{"compound": "hexagonal La2O3", "space_group": "P-3m1", "system": "-3.6% uniaxial strain along [0001], other dimensions held", "method": "LAK", "calculated band-gap energy [eV]": 4.22, "observed": "unstrained La2O3 (P-3m1): band gap = 6.0 eV (approximate)"}
{"compound": "antiperovskite CMgNi3", "method": "PBEsol", "remark": "without LO-TO splitting", "maximum zone-center phonon frequency (no LO-TO splitting) [cm-1]": 599}
{"compound": "Mg2Si", "space_group": "Fm-3m", "system": "-2.4% biaxial strain in the (001) plane", "method": "PET-MAD-S 1.6+D3(BJ) (machine-learned potential)", "strain energy E_s [meV atom⁻¹]": 11.52, "mean in-plane stress (negative in compression) [GPa]": -3.833}
{"compound": "half-Heusler NiSbY", "system": "uniaxial strain ε = +3% along [001]", "method": "LDA", "strain energy E_s [meV atom⁻¹]": 10.45, "axial stress under uniaxial loading (tensile positive) [GPa]": 5.538}
{"compound": "sellaite (F2Mg)", "system": "uniaxial strain ε = -2% along [001]", "method": "PBEsol", "directionally averaged hole effective mass (harmonic mean) [m₀]": 2.918, "strain energy E_s [meV atom⁻¹]": 2.789, "axial stress under uniaxial loading (tensile positive) [GPa]": -3.354}
{"compound": "Li", "space_group": "No. 229", "system": "(111) in-plane biaxial strain of -2.25%", "method": "LDA", "atomic volume [Å^3/atom]": 17.9, "observed": "unstrained Li (Im-3m): volume = 21.05 Å³/atom (20 K, diffraction)"}
{"compound": "intermetallic LaCu2", "space_group": "No. 191", "system": "+2.4% [0001] uniaxial strain, lateral dimensions fixed", "method": "LDA", "DOS near E_F (about ±0.2 eV) [states/eV per atom]": 0.591, "mean Fermi velocity ⟨v_F⟩ [10⁵ m/s]": 5.554, "strain energy E_s [meV atom⁻¹]": 3.142, "axial stress under uniaxial loading (tensile positive) [GPa]": 2.026}
{"compound": "NaTl-type AlLi", "method": "r2SCAN", "remark": "doubtful: the k-mesh, or the interpolation on it, may be too coarse", "electrical resistivity at 300 K [μΩ-cm]": 39.2, "observed": "resistivity = 21 μΩ cm (295 K)"}